Computed values

compound & symmetry & system & method & remark & result & experimental value \\
\hline
Ti4PdPt3Sn4 & P-43m & on the lattice of Ti4PdPt3Ge4 & PBE0 & - & calculated smallest direct gap 1.959 eV & - \\
D022 TaAl3 & I4/mmm & +1% uniaxial strain along [001] & PBE & - & volume 16.1 Å³/atom & unstrained TaAl3 (I4/mmm): volume 15.75 Å³/atom (293 K, diffraction) \\
Al2B2N3P & P-6m2 & - & PET-MAD-S 1.6 (machine-learned potential) & doubtful: it includes the strain energy of another functional's geometry & formation energy -0.42 eV/atom & - \\
BaMgOTe & R3m & - & PBE & - & density 4.922 g/cm³; mean distance to the nearest neighbour 2.698 Å; lattice constant a 4.191 Å; lattice constant c 20.31 Å; mean distance from the O site to its 6 nearest neighbours 2.791 Å & - \\
HgCdSe2 & P3m1 & - & Stillinger-Weber (force field) & - & volume 27.9 Å³/atom & - \\
ordered TaGa0.5Al0.5 & Pmmm & -2.25% biaxial strain in the (001) plane, other dimensions held & PBEsol & - & density of states within about 0.2 eV of the Fermi level 0.382 states/eV per atom; mean Fermi velocity 5.820 10⁵ m/s; energy relative to the unstrained cell 23.68 meV/atom; mean in-plane stress, positive in tension -10.66 GPa & - \\
HfMoN2 & P-3m1 & - & PBEsol & - & mean Fermi velocity 3.869 10⁵ m/s & - \\
LiTi3S6 & P-3m1 & - & GFN1-xTB (tight binding) & doubtful: it relaxed to a cell whose proportions differ from the given one's by over 8% & density of states within about 0.2 eV of the Fermi level 1.155 states/eV per atom & - \\
gamma-Si3N4 & - & - & WC & - & volume 8.4 Å³/atom & Si3N4 (P63/m): volume 10.39 Å³/atom (150 K, diffraction) \\
Ga2AlN3 & P63mc & - & PBE & - & mean electron effective mass 0.21 m_e & - \\
PbSnSbF & Amm2 & - & LDA & - & volume 25.1 Å³/atom & - \\
GaAl2PAs2 & P3m1 & at 1 GPa & GFN1-xTB (tight binding) & - & volume 21.8 Å³/atom & - \\
tetragonal Ru2Si3 & - & -4.5% uniaxial strain along [001] & PET-MAD-S 1.6+D3(BJ) (machine-learned potential) & - & volume 13.2 Å³/atom & unstrained Ru2Si3 (P-4c2): volume 13.47 Å³/atom (diffraction) \\
Nb2WVO8 & C2/m & +0.8% biaxial strain in the (100) plane & PBE & not the ground state & density of states within about 0.4 eV of the Fermi level 0.557 states/eV per atom; spin polarisation near the Fermi level 11.12 %; largest spin moment on one atom 1.519 μB; energy relative to the unstrained cell 0.957 meV/atom; mean in-plane stress, positive in tension 1.627 GPa & - \\
WO3 & P4/nmm & - & PBE & - & lattice constant a 5.343 Å; lattice constant c 4.015 Å; density 6.718 g/cm³; mean distance to the nearest neighbour 1.830 Å & a = 5.25, c = 3.915 Å (α (tetragonal), phase stable 720 to 900 C); WO3 (P21/c): density 7.16 g/cm³ (crystalline, approximate) \\
GaIn2As3 & Cmcm & - & PBEsol & - & volume 25.4 Å³/atom & - \\
Ru2IrCo & P3m1 & +2% biaxial strain in the (0001) plane & MACE-MPA-0 (machine-learned potential) & - & energy relative to the unstrained cell 21.39 meV/atom; mean in-plane stress, positive in tension 12.10 GPa & - \\
LiO4Br & - & sheet & PBEsol & - & mean distance to the nearest neighbour 1.703 Å; height between the outermost atoms 1.903 Å; lattice constant a 4.408 Å; mean distance from the Br site to its 4 nearest neighbours 1.640 Å & - \\
Mg2STe & P-6m2 & - & PBE & - & volume 22.3 Å³/atom & - \\
Al2SiO5 & Pnnm & -1.5% biaxial strain in the (001) plane & PBE & - & hole mass (harmonic mean over directions) 3.230 m_e; energy relative to the unstrained cell 4.482 meV/atom; mean in-plane stress, positive in tension -4.117 GPa & - \\
ordered Mg3As1.5P0.5 & R-3m & - & LDA & - & hole mass (harmonic mean over directions) 0.446 m_e & - \\
Al8P3NAs4 & R3m & - & PBEsol & - & formation energy -0.48 eV/atom & - \\
BaMnO3 & R3m & +4.5% biaxial strain in the (0001) plane & optB88-vdW & - & net magnetic moment 0.20 μB/atom & - \\
PtPd2NiGe4 & Pm & - & PET-OMAD-S (machine-learned potential) & - & volume 15.3 Å³/atom & - \\